Computed values

Within HSE06, the Sn_Sb defect (site 3 of 3) in La2Ir3AgSb4 (space group C222) (1 in 12) is found to have a mean density of states in a window of roughly ±0.4 eV centred on E_F of 0.373 states/eV per atom. The neutral Co_i defect in CoSe (cobalt(II) selenide) (space group P-3m1) (36-atom cell) was studied in r2SCAN+rVV10, where its mean density of states in a window of roughly ±0.4 eV centred on E_F equals 0.909 states/eV per atom. Within r2SCAN, the neutral V_Sn defect in Mg2ScSn (space group P4/mmm) (32-atom cell) is found to have a mean density of states in a window of roughly ±0.4 eV centred on E_F of 0.453 states/eV per atom. Within vdW-DF3-opt2, S substituting for O in anti-CdI2-type Ti2O (space group P-3m1) (1 in 9) is found to have a mean density of states in a window of roughly ±0.4 eV centred on E_F of 0.467 states/eV per atom. HfPt3Se8 (space group P-3m1) was studied in LDA, where its mean density of states in a window of roughly ±0.4 eV centred on E_F equals 0.210 states/eV per atom. Within HISS, the Au_Rh defect (site 4 of 4) in RuRh7Pt4 (space group P-3m1) (14.3% Au) is found to have a mean density of states in a window of roughly ±0.4 eV centred on E_F of 0.823 states/eV per atom. Within vdW-DF-cx, the Nb_Ta defect (site 3 of 3) in Ta3WO6 (space group R3) (1 in 12) (remark: doubtful: the cells may differ in a second way, such as a distortion that only some of them made, so their differences needn't come from the stated change) is found to have a mean density of states in a window of roughly ±0.4 eV centred on E_F of 0.331 states/eV per atom. Within PBEsol, the neutral V_Ge defect in MgRh4Zn2Ge (space group P4/mmm) (32-atom cell) is found to have a mean density of states in a window of roughly ±0.4 eV centred on E_F of 0.551 states/eV per atom. When VMoO5 (P4/n) is measured, the ordered moment is 0.41 μB (for V, 2 K, neutron powder diffraction). VMoO5 (vanadyl molybdate) (space group P4/n) was studied in r2SCAN, where its mean density of states in a window of roughly ±0.4 eV centred on E_F equals 0.032 states/eV per atom, its spin polarisation of the electronic states near the Fermi level equals 55.43 % and its maximum atom-resolved spin moment equals 0.720 μ_B. Y2Ga3Al3 (space group R-3m) was studied in LDA, where its mean density of states in a window of roughly ±0.4 eV centred on E_F equals 0.360 states/eV per atom. Within HISS, the Bi_Se defect (site 1 of 4) in NbWSe2Te2 (space group Cm) (6.25% Bi) is found to have a mean density of states in a window of roughly ±0.4 eV centred on E_F of 0.357 states/eV per atom. Within HSE06+D3(BJ), the Cr_V defect in WVS4 (space group P-3m1) (1 in 6) is found to have a mean density of states in a window of roughly ±0.4 eV centred on E_F of 0.083 states/eV per atom, a spin polarisation of the electronic states near the Fermi level of -63.52 %, a total spin moment per cell of 4.904 μ_B and a maximum atom-resolved spin moment of 2.416 μ_B.